{"compound": "Al1 Ca3 O1", "space_group": "Pm-3m, No. 221", "method": "v2-sregTM", "calculated band gap [eV]": 0.00}
{"compound": "As2 Ca2 S1 Sr2", "space_group": "I4/mmm, No. 139", "method": "PBEsol", "remark": "doubtful", "one-third of the trace of the high-frequency dielectric tensor": 9.593, "n∞ (orientational average)": 3.097}
{"compound": "SrVZnF6", "space_group": "P312", "method": "r²SCAN", "remark": "without LO-TO splitting", "highest-frequency Γ mode without LO–TO splitting [cm-1]": 443}
{"compound": "Al1 Ga3 N1 P3", "space_group": "Pmm2, No. 25", "method": "rVV10", "remark": "doubtful: it includes the strain energy of another functional's geometry", "mixing energy relative to Ga₃AlN₄ and Ga₃AlP₄ in the Pmm2 structure [meV atom⁻¹]": 99.47}
{"compound": "ruthenium monosilicide", "space_group": "Pnma, No. 62", "method": "PBEsol", "remark": "without LO-TO splitting", "highest-frequency Γ mode without LO–TO splitting [cm-1]": 435}
{"compound": "Al2 Cd1 Se1 Te3", "space_group": "P1, No. 1", "system": "+3% strain along the [010] axis, no transverse cell relaxation", "method": "r2SCAN+D4", "calculated band gap [eV]": 2.01}
{"compound": "Ge2 Ru3 Ta1", "space_group": "P4/mmm, No. 123", "system": "+1.6% [001] uniaxial strain", "method": "HSE06", "calculated band gap [eV]": 0.00}
{"compound": "ordered Fe₃Sn₀.₅Ge₀.₅", "space_group": "P4/mmm, No. 123", "system": "using the Fe₆AlGe cell parameters", "method": "PBEsol", "wavenumber of the lowest-lying optical phonon at the Brillouin zone centre (negative if imaginary) [cm-1]": 133.8}
{"compound": "Na2 P1 Se4 Tl1", "space_group": "I-42m, No. 121", "method": "AM05", "remark": "without LO-TO splitting", "highest-frequency Γ mode without LO–TO splitting [cm-1]": 411}
{"compound": "B1 In2 N1 P2", "space_group": "Cm, No. 8", "system": "-2.25% [001] uniaxial strain", "method": "MACE-MPA-0 (machine-learned potential)", "wavenumber of the lowest-lying optical phonon at the Brillouin zone centre (negative if imaginary) [cm-1]": 69.38}
{"compound": "Cs2 Pd2 Pt1 Se4", "space_group": "Fmmm, No. 69", "method": "PBEsol", "wavenumber of the lowest-lying optical phonon at the Brillouin zone centre (negative if imaginary) [cm-1]": 44.39}
{"compound": "Ru2 Sb1 Ti1", "space_group": "P4/mmm, No. 123", "method": "PBEsol", "electronic DOS in a window of about ±0.2 eV centered on the Fermi energy [states/eV per atom]": 0.598, "Fermi velocity averaged over the Fermi surface [10⁵ m/s]": 3.333, "G_VRH [GPa]": 86.86, "isotropic Young's modulus in the Voigt–Reuss–Hill (VRH) scheme [GPa]": 230.3, "elastic tensor component C11 [GPa]": 315.4, "elastic tensor component C12 [GPa]": 171.4}
{"compound": "magnesium tungsten oxide", "space_group": "Cmcm, No. 63", "method": "HSE06", "calculated minimum direct band gap [eV]": 6.372, "expt.": "MgWO4 (wolframite, P2/c): band gap = 4.06 eV (direct, optical absorption)"}
{"compound": "Cd1 Cu2 S2 Se2 Ti1", "space_group": "Fmm2, No. 42", "method": "HSE06", "calculated minimum direct band gap [eV]": 1.736}
{"compound": "ordered Ba₀.₅Sr₀.₅Au", "space_group": "P4/mmm, No. 123", "method": "HSE12s+SOC", "remark": "doubtful", "Fermi velocity averaged over the Fermi surface [10⁵ m/s]": 5.512}
{"compound": "Sc3AgZn3Si2", "space_group": "P-62m", "method": "r²SCAN", "cell volume per atom [A^3/atom]": 16.9}
{"compound": "CsYIn2I4Br2", "space_group": "P1", "system": "-1% uniaxial strain along [001]", "method": "PBEsol", "remark": "without LO-TO splitting", "highest-frequency Γ mode without LO–TO splitting [cm-1]": 175}
{"compound": "Mo2 N1 Zr1", "space_group": "Cmmm, No. 65", "system": "using the Hf₂ZrN cell parameters", "method": "LAK", "electronic DOS in a window of about ±0.2 eV centered on the Fermi energy [states/eV per atom]": 0.927, "Fermi velocity averaged over the Fermi surface [10⁵ m/s]": 2.900}
{"compound": "rhombohedral potassium niobium oxide", "space_group": "R3m, No. 160", "system": "-0.75% [1-100] uniaxial strain", "method": "r²SCAN", "calculated minimum direct band gap [eV]": 3.431}
{"compound": "M-type yttrium tantalate", "method": "GW (G₀W₀@HSE06)", "calculated band gap [eV]": 6.34, "expt.": "optical gap = 5.0 eV (single crystal, absorption edge from Tauc plots of polarized transmittance)"}
{"compound": "cinnabar-type mercuric selenide", "method": "HSE06+D3(BJ)", "wavenumber of the lowest-lying optical phonon at the Brillouin zone centre (negative if imaginary) [cm-1]": 28.55}
{"compound": "CaAuSb", "space_group": "P63mc", "system": "-1.2% uniaxial strain along [1-100]", "method": "PET-OMat-S (machine-learned potential)", "remark": "without LO-TO splitting", "highest-frequency Γ mode without LO–TO splitting [cm-1]": 190}
{"compound": "C2 Ge1 Mo4 Sb1", "space_group": "P-6m2, No. 187", "method": "OFR2", "cell volume per atom [A^3/atom]": 13.9}
{"compound": "Nb3 Ta2 Ti1", "space_group": "P4/mmm, No. 123", "system": "using the TiTa₂Mo₃ cell parameters", "method": "PET-OMAD-S (machine-learned potential)", "wavenumber of the lowest-lying optical phonon at the Brillouin zone centre (negative if imaginary) [cm-1]": 58.48}
{"compound": "InGa3Sb2As2", "space_group": "Amm2", "method": "SevenNet-0 (machine-learned potential)", "remark": "without LO-TO splitting", "highest-frequency Γ mode without LO–TO splitting [cm-1]": 196}
{"compound": "Mg5 Te6 Zn1", "space_group": "P-31m, No. 162", "method": "WC", "remark": "doubtful: it includes the strain energy of another functional's geometry", "heat of formation [eV per atom]": -0.72}
{"compound": "ordered GeS₀.₅Se₀.₅", "space_group": "I4₁/amd, No. 141", "method": "SCAN", "cell volume per atom [A^3/atom]": 20.9}
{"compound": "Mg1 Pt5", "space_group": "Cmmm, No. 65", "system": "-0.75% [100] uniaxial strain", "method": "LDA", "electronic DOS in a window of about ±0.2 eV centered on the Fermi energy [states/eV per atom]": 0.829}
{"compound": "As1 B3 In2 P4", "space_group": "R3m, No. 160", "method": "PET-MAD-S 1.6 (machine-learned potential)", "cell volume per atom [A^3/atom]": 17.0}
{"compound": "Ag2 Al3 Sr1", "space_group": "P6/mmm, No. 191", "method": "PBEsol", "elastic tensor component C33 [GPa]": 162.2, "elastic tensor component C44 [GPa]": 51.30, "Poisson's ratio (Voigt–Reuss–Hill average)": 0.239, "longitudinal sound speed in the polycrystalline material [km s⁻¹]": 5.120, "speed of sound (shear waves, polycrystal) [km s⁻¹]": 2.997, "Debye temperature from elastic constants [K]": 365.9}
{"compound": "Al1 Cd1 N3 Si1", "space_group": "P2₁, No. 4", "method": "PBEsol", "wavenumber of the lowest-lying optical phonon at the Brillouin zone centre (negative if imaginary) [cm-1]": 110.7}
{"compound": "Al1 B3 N4", "space_group": "P-43m, No. 215", "system": "pressure: 8 GPa", "method": "r²SCAN", "wavenumber of the lowest-lying optical phonon at the Brillouin zone centre (negative if imaginary) [cm-1]": 475.5, "κl,avg (300 K) [W m⁻¹ K⁻¹]": 167.3, "isotropic average of the lattice thermal conductivity tensor at room temperature in the absence of isotopic disorder [W m⁻¹ K⁻¹]": 177.8}